{"formula": "MnFePb4", "sg": "I422", "xc": "MACE-MPA-0 (machine-learned potential)", "atomic volume [A^3/atom]": 23.5}
{"formula": "Fe₆Ge₆Hf", "sg": "P6/mmm, No. 191", "case": "spin-restricted", "xc": "r2SCAN+rVV10", "calculated electronic band gap [eV]": 0.00}
{"formula": "alpha-manganous sulfide", "xc": "PBE", "remark": "not the ground state", "atomic volume [A^3/atom]": 16.6, "observed": "volume 17.82 Å³/atom (diffraction)"}
{"formula": "LaLuO₆Sc₂", "sg": "I-42m, No. 121", "xc": "PBE", "electron band mass [m_0]": 1.39}
{"formula": "AlGa₂InO₆", "sg": "Cm, No. 8", "case": "+1.6% biaxial strain parallel to (001), zero out-of-plane strain", "xc": "PBEsol", "electron band mass [m_0]": 0.24}
{"formula": "B20 GeRu", "case": "+1.5% biaxial strain parallel to (001)", "xc": "PBEsol", "remark": "without LO-TO splitting", "highest optical phonon frequency at Γ [cm^-1]": 298}
{"formula": "Al₂PSb", "sg": "P-4m2, No. 115", "xc": "PET-OMat-S (machine-learned potential)", "K0 [GPa]": 63}
{"formula": "SrLa2ZrO6", "sg": "P21/c", "xc": "PBEsol", "atomic volume [A^3/atom]": 15.6}
{"formula": "SiO2", "sg": "P6422", "case": "+4.5% biaxial strain in the (0001) plane", "xc": "PET-OMat-S (machine-learned potential)", "atomic volume [A^3/atom]": 14.4, "observed": "unstrained SiO2 (P6222): volume 13.23 Å³/atom (diffraction)"}
{"formula": "SSeSn₂", "sg": "P4/mmm, No. 123", "case": "uniaxial strain ∥ [100]: +0.8%", "xc": "PBE", "atomic volume [A^3/atom]": 26.5}
{"formula": "O₆Sr₂TiZn", "sg": "P4/mmm, No. 123", "xc": "HSE03", "calculated electronic band gap [eV]": 0.00}
{"formula": "Ge₅Si₄Ta", "sg": "I-4m2, No. 119", "xc": "SevenNet-0 (machine-learned potential)", "K0 [GPa]": 90}
{"formula": "GeO₄Sn", "sg": "Cmmm, No. 65", "case": "uniaxial strain ∥ [010]: +1.5%", "xc": "LDA", "calculated electronic band gap [eV]": 0.84}
{"formula": "AlSbZr₆", "sg": "C2/m, No. 12", "case": "+1% biaxial strain parallel to (001)", "xc": "PBEsol", "near-Fermi-level density of states (DOS, window half-width ≈ 0.2 eV) [states/eV per atom]": 1.066, "strain energy per atom [meV/atom]": 1.133, "average in-plane stress (tensile positive) [GPa]": 1.065}
{"formula": "Te (tellurium)", "sg": "P3₁21, No. 152", "xc": "HSE06", "calculated electronic band gap [eV]": 0.56, "observed": "band gap 0.33 eV"}
{"formula": "antifluorite dilithium oxide", "case": "+2.4% biaxial strain parallel to (110)", "xc": "r2SCAN", "atomic volume [A^3/atom]": 8.2, "observed": "unstrained Li2O (Fm-3m): volume 8.23 Å³/atom (diffraction)"}
{"formula": "Hf₂O₈SiSn", "sg": "Cmm2, No. 35", "case": "+0.75% biaxial strain parallel to (010)", "xc": "mBJ", "electron band mass [m_0]": 0.56}
{"formula": "Cu", "sg": "Fm-3m", "xc": "PBE", "atomic volume [A^3/atom]": 12.0, "observed": "volume 11.81 Å³/atom (diffraction)"}
{"formula": "GeSc₂Se₂Te₂", "sg": "R3m, No. 160", "xc": "rVV10", "remark": "without LO-TO splitting", "highest optical phonon frequency at Γ [cm^-1]": 249}
{"formula": "Au₂Ca₂Pb", "sg": "P4/mbm, No. 127", "xc": "PBEsol", "calculated electronic band gap [eV]": 0.00}
{"formula": "Ge₆PbV₅", "sg": "P3m1, No. 156", "xc": "PBE", "remark": "doubtful: the cell's symmetry or starting geometry may have kept it from a lower structure", "crystallographic density Dx [g cm⁻³]": 5.731, "nearest-neighbor distance averaged over all atoms [Å]": 2.462, "a-axis lattice constant [Å]": 4.278, "lattice constant c [Å]": 16.41, "average nearest-neighbor distance at the 4-coordinate V site [Å]": 2.461}
{"formula": "InAl3O6", "sg": "R3", "xc": "PBEsol", "Debye temperature from elastic constants [K]": 747.6}
{"formula": "γ-Si3N4", "sg": "Fd-3m", "xc": "AM05", "atomic volume [A^3/atom]": 8.3, "observed": "Si3N4 (P63/m): volume 10.39 Å³/atom (200 K, diffraction)"}
{"formula": "ZrSSe", "case": "sheet, +1% biaxial strain in its plane", "xc": "LDA", "remark": "doubtful", "electron affinity (EA) [eV]": 5.19}
{"formula": "AgCs₂F₆K", "sg": "Fm-3m, No. 225", "xc": "r2SCAN", "E_f [eV/atom]": -2.32}
{"formula": "PdSn₄Y₂Zn", "sg": "P4/mmm, No. 123", "xc": "PBEsol", "near-Fermi-level density of states (DOS, window half-width ≈ 0.2 eV) [states/eV per atom]": 0.429}
{"formula": "NbO₇Y₃", "sg": "Cmmm, No. 65", "case": "under 5 GPa pressure", "xc": "PW91", "atomic volume [A^3/atom]": 13.3}
{"formula": "LuInO3", "sg": "R-3", "xc": "r2SCAN", "E_f [eV/atom]": -2.84}
{"formula": "Ag4PdCuSn2", "sg": "Pm", "case": "+1.5% biaxial strain in the (001) plane", "xc": "PBEsol", "near-Fermi-level density of states (DOS, window half-width ≈ 0.2 eV) [states/eV per atom]": 0.304, "strain energy per atom [meV/atom]": 3.533, "average in-plane stress (tensile positive) [GPa]": 2.230}
{"formula": "C40 TaSi2", "sg": "P6222", "xc": "RPBE", "atomic volume [A^3/atom]": 14.9, "observed": "volume 14.47 Å³/atom (diffraction)"}
{"formula": "α-GeTe", "sg": "R3m", "xc": "PBEsol", "calculated electronic band gap [eV]": 0.40, "observed": "optical gap 0.8 eV (crystalline, approximate absorption edge, probably Burstein-shifted above the true gap)"}
{"formula": "TiO₂ (titanium(IV) oxide)", "sg": "P3₂21, No. 154", "xc": "LDA+U", "remark": "doubtful", "harmonic mean of the directional hole effective masses [m_0]": 1.688, "observed": "TiO2 (anatase, I41/amd): hole mass 0.8 m_e"}